Calculated properties

| Formula | Space group | Case | Theory | Computed bandgap energy [eV] | experimental value |
|---|---|---|---|---|---|
| TaLaBa2O6 | R-3 | -1.2% biaxial strain in the (10-10) plane | r2SCAN+SOC | 4.1 | - |
| YTaN2 | R-3m | - | optB88-vdW | 0.0 | - |
| ferroelectric TaLiO3 | - | at 10 GPa | hybrid DFT (HSE06) | 5.7 | TaLiO3 (R3c) at ambient pressure: band gap 4.53 eV (powder, diffuse reflectance) |
| CuSrAs | P6_3/mmc | - | hybrid DFT (HSE06) | 0.7 | - |
| In5As2Sb3 | Imm2 | -4.5% biaxial strain in the (001) plane | HISS | 0.4 | unstrained InAs0.4Sb0.6 (alloy, F-43m): optical gap 0.1 eV (298 K, approximate composition of gap minimum; may be raised by Moss-Burstein shift, optical absorption) |
| Al6PAs5 | C222 | -1.5% biaxial strain in the (001) plane | hybrid DFT (HSE06) | 1.9 | - |
| MgAgCu2 | I-4m2 | - | DFT (PBEsol) | 0.0 | - |
| HgRu3SiGe | I4/mmm | - | rev-vdW-DF2 | 0.0 | - |
| Cd3Hg2S5 | R3m | on the lattice of Hg2Zn3S5 | GW (G₀W₀@r2SCAN) | 1.4 | - |
| Mg3CdTe2S2 | Cmm2 | - | hybrid DFT (HSE06) | 2.2 | - |
| TlBiSe3 | R3m | - | vdW-DF3-opt1 | 0.3 | - |
| TiNiCuAl | F-43m | at 8 GPa | AM05 | 0.0 | - |